Simulation summary

Compound	Symmetry	Case	Theory	Remark	Result	measured
Sn2AgScSe4	P2/m	neutral scandium antisite on the tin site (ScSn) (site 2 of 2), 32-atom supercell, referenced to the pure elements	DFT-HSE06	doubtful: it includes the strain energy of another functional's geometry	energy of formation -2.95 eV	-
Hf2YCa3As6	C2/m	(010) face, slab thickness = 11.9 Å	HSEsol	doubtful: it includes the strain energy of another functional's geometry	surface energy σ 1.21 J/m²	-
Ta6RhNi	Pm-3	-	HSE12	-	theoretical band gap 0.00 eV	-
ordered Ga0.75Al0.25P0.5Sb0.5	Pm	neutral gallium monovacancy (VGa) (site 1 of 3), 32-atom supercell, referenced to the pure elements	DFT-PBEsol	-	energy of formation 1.85 eV	-
SnTlAgF6	P312	-	DFT-HSE06	-	theoretical largest energy gap near the Fermi level 4.543 eV; theoretical energy gap between occupied and unoccupied states 4.543 eV	-
Rb2SrSnTe4	I-42m	(001) surface, 11.9 Å film	DFT-HSE06	-	theoretical E_g^dir 1.748 eV	-
MoNb10	C2/m	(001) face, slab thickness = 6.2 Å	DFT-PBEsol	-	workfunction 3.71 eV	-
ordered In0.5Al0.5As0.25Sb0.75	P1	(010) face, slab thickness = 11.0 Å	DFT-HSE06	-	electron affinity (EA) 3.99 eV	-
ordered Cd0.8Hg0.2S0.8Te0.2	Imm2	(100) face, slab thickness = 4.2 Å	PET-OMat-S+D3(BJ) (machine-learned potential)	-	surface energy σ 0.39 J/m²	-
Al4RhIr2Ti	R-3m	(11-20) face, slab thickness = 4.3 Å	HISS	not the ground state	theoretical band gap 0.00 eV	-
Ni2Ru2Mo	I4mm	-	r2SCAN+rVV10	-	formation energy per atom 0.17 eV atom⁻¹	-
Pd3PtSr2Si4	C222	neutral palladium monovacancy (VPd) (4-fold site), periodic cell with 30 atoms	r2SCAN+D3(BJ)+SOC	-	D(E) averaged from about 0.4 eV below to about 0.4 eV above E_F 0.443 states/eV per atom	-
Li2TiO3	C2/c	-	DFT-r2SCAN	-	lattice constant a 5.146 Å; b lattice parameter 8.573 Å; cell parameter along the c axis 5.032 Å	-
Si	Ia-3	Mg substituting for Si, 1 in 64	DFT (LDA)	-	theoretical energy gap between occupied and unoccupied states 0.000 eV	-
InZn2LaMg	I-4m2	-	DFT-r2SCAN	-	formation energy per atom -0.43 eV atom⁻¹	-
VTaO5	Pmc2_1	neutral interstitial copper atom (Cu_i), periodic cell with 28 atoms	DFT-r2SCAN	-	displacement d_max of the most displaced host atom 0.662 Å	-
Co3FeY2	P6_3/mmc	(10-10) face, slab thickness = 13.2 Å	DFT-r2SCAN	-	theoretical band gap 0.00 eV	-
ordered Cs0.5Rb1.5CdPb	Pm	-	DFT (LDA)	doubtful: it includes the strain energy of another functional's geometry	E_mix (ref. Cs2CdPb and Rb2CdPb, both Cmcm) 2.274 meV per atom	-
Sn2CaS5	Pmmn	2D form, 1L	GW (G0W0@PBEsol)	-	theoretical E_g^dir 3.181 eV	-
RbCs2AsF6	Fm-3m	(110) face, slab thickness = 13.3 Å	DFT (LDA)	-	theoretical band gap 4.05 eV	-
beta-FeB	-	-	DFT (LDA)	-	D(E) averaged from about 0.2 eV below to about 0.2 eV above E_F 0.807 states/eV per atom; degree of spin polarisation around E_F -77.53 %; highest spin moment of any atom 1.165 μ_B	ordered moment 1.1 μB (for Fe, 4 K, magnetisation)
Hf8C3N3S2	P-3m1	neutral hafnium monovacancy (VHf) (next to 6 N), 48-atom supercell, referenced to the pure elements	MS1	doubtful: it includes the strain energy of another functional's geometry	energy of formation 1.82 eV	-
Ni4PdFe4Mn	P4mm	cobalt-for-nickel substitution (CoNi) (site 3 of 4), 25% Co doping	optB88-vdW	-	D(E) averaged from about 0.4 eV below to about 0.4 eV above E_F 1.064 states/eV per atom; degree of spin polarisation around E_F -29.74 %; M_tot per cell 17.52 μ_B; highest spin moment of any atom 3.211 μ_B	-
CdHg3ZnTe5	Cm	neutral Te vacancy (site 4 of 5), 30-atom cell, from the pure elements	DFT-HSE06	doubtful: it includes the strain energy of another functional's geometry	energy of formation 2.88 eV	-
PbSnCd2As2Sb2	P1	-	r2SCAN+rVV10	doubtful: it includes the strain energy of another functional's geometry	formation energy per atom -0.04 eV atom⁻¹	-
CaZn3Ga	I4mm	(100) surface, 4.2 Å film	WC	doubtful: it includes the strain energy of another functional's geometry	surface energy σ 1.25 J/m²	-
ordered In0.2Al0.8As0.6Sb0.4	C2	(100) face, slab thickness = 18.8 Å	DFT-HSE06	-	surface energy σ 1.17 J/m²	-
TiZrC	C2/m	(001) face, slab thickness = 10.8 Å	vdW-DF-cx	-	workfunction 2.58 eV	-
AlTaB	Cmcm	(100) face, slab thickness = 6.6 Å	DFT-r2SCAN	-	surface energy σ 2.98 J/m²	-
Zn6Pt5	Immm	-	HISS	-	D(E) averaged from about 0.4 eV below to about 0.4 eV above E_F 0.170 states/eV per atom	-
Sn6Sb2TeSe3	P-1	Cl substituting for Se (site 2 of 2), 1 in 9	DFT-r2SCAN	doubtful: the cells may differ in a second way, such as a distortion that only some of them made, so their differences needn't come from the stated change	substitutional energy -0.86 eV	-
stannite-type ZnCu2SiTe4	-	-	SOGGA11-X	-	theoretical largest energy gap near the Fermi level 2.688 eV; theoretical energy gap between occupied and unoccupied states 2.688 eV	band gap 1.47 eV (tetragonal)